Simulation summary

- In2GaAlAs4 (Pmm2), -2.4% biaxial strain in the (100) plane, other dimensions held: HSE06 computed band-gap energy 1.36 eV
- Sr3CoNiO6 (R-3c): PBE+U unit-cell edge length a 9.600 Å, cell parameter along the c axis 10.84 Å
- ZrHfSe2Te2, sheet, on the lattice of ZrTiSe2Te2: PBEsol (remark: doubtful) work function Φ 4.79 eV
- InCu$_{2}$ScO$_{4}$ (P2/m), under biaxial strain of -0.5% in the (001) plane: PBE strain energy 0.506 meV per atom, ⟨σ$_{∥}$⟩ (tension positive) -0.929 GPa
- Ga$_{2}$Ta$_{3}$ (P4/mbm): optB88-vdW computed band-gap energy 0.00 eV
- Zn2PbGeO6 (R3): PBE formation enthalpy -1.25 eV atom⁻¹
- cotunnite (PbCl$_{2}$) (Pnma), [100] axis strained uniaxially by -0.8%: HSE06@PBE computed band-gap energy 4.74 eV; vs experiment: PbCl2 (Pnma): band gap 4.86 eV (probably a direct gap, at an unstated temperature, from optical spectra, on microcrystals embedded in NaCl)
- ordered Cd$_{0.5}$Zn$_{0.5}$Te (R3m), strained +2.25% in shear between [1-100] and [11-20]: bond-order (force field) strain energy 0.768 meV per atom, τ$_{shear}$ 0.376 GPa
- marcasite-type FeSe$_{2}$ (Pnnm), +2.4% axial strain along [010] at fixed cross-section: LDA (remark: doubtful) strain energy 9.203 meV per atom, uniaxial stress (+ tensile, − compressive) 7.561 GPa
- tetragonal rutile VO$_{2}$, under biaxial strain of -2.4% in the (110) plane: LDA computed band-gap energy 0.00 eV; vs experiment: unstrained VO2 (monoclinic): band gap 0.7 eV (semiconducting phase below 67 C)
- Pb$_{3}$S$_{2}$Se (I4/mmm), [001] axis strained uniaxially by +1%: PBEsol V/N 26.8 Å³/atom
- CrN (I4/mmm), +2% axial strain along [001] at fixed cross-section: SevenNet-l3i5 (machine-learned potential) strain energy 2.022 meV per atom, uniaxial stress (+ tensile, − compressive) 3.591 GPa
- dhcp Al, under 3 GPa pressure: optB88-vdW V/N 16.1 Å³/atom; vs experiment: Al (Fm-3m) at ambient pressure: volume 16.41 Å³/atom (diffraction)
- Sc$_{2}$BiLaO$_{6}$ (P4/mmm): SevenNet-0 (machine-learned potential) V/N 13.5 Å³/atom
- GeBi$_{2}$S$_{2}$Te$_{2}$, isolated sheet, uniaxially strained in-plane by +3.2%, normal to a shortest lattice vector: r²SCAN (remark: doubtful) electron affinity χ 4.86 eV
- Hf3WC4 (R-3m): PBE unit-cell edge length a 3.232 Å, cell parameter along the c axis 31.66 Å, D$_{calc}$ 13.35 g/cm^3, mean nearest-neighbor separation 2.272 Å, shortest C nearest-neighbour distance 2.223 Å, longest C–neighbour distance in the first coordination sphere 2.312 Å